Simulation summary

crystal; symmetry; case; theory; remark; result; lab value
β-InSe; P63/mmc; -; optPBE-vdW; without LO-TO splitting; highest zone-center phonon 213 cm-1; highest zone-centre phonon 227 cm⁻¹ (micro-Raman at room temperature)
Ti₃TaNb₂GeSi₂; Amm2, no. 38; -; HSE03; -; calculated band gap 0.00 eV; -
Pd2AuCuSn4; P-31m; -; vdW-DF3-opt2; doubtful: it includes the strain energy of another functional's geometry; energy relative to the P-3m1 order 10.66 meV/atom; -
Pb2Lu2O5; P4/mmm; on the lattice of Ba2Lu2O5; DFT (PBEsol); -; elastic constant C44 22.22 GPa; -
iron(II) sulfide (FeS); P6₃/mmc, no. 194; -; vdW-DF2; -; formation energy -0.26 eV/atom; FeS (α, P-62c): formation enthalpy -95.06 kJ/mol, or -0.4926 eV/atom (298.15 K)
NbP₆O₁₂; R-3, no. 148; ε_biax = -1.2% in the (0001) plane; r2SCAN+D3(BJ); -; calculated band gap 0.00 eV; -
Ba2LaSbO6; R-3; -1.5% biaxial strain in the (0001) plane; HSE06@PBE; -; calculated band gap 6.08 eV; -
hafnium nickel sulfide HfNi₄S₄; I-42m, no. 121; ε_biax = +0.5% in the (110) plane; DFT (r2SCAN); -; "density of states within about 0.2 eV of the Fermi level 0.843 states/eV per atom; energy relative to the unstrained cell 0.341 meV/atom; mean in-plane stress, positive in tension 0.645 GPa"; -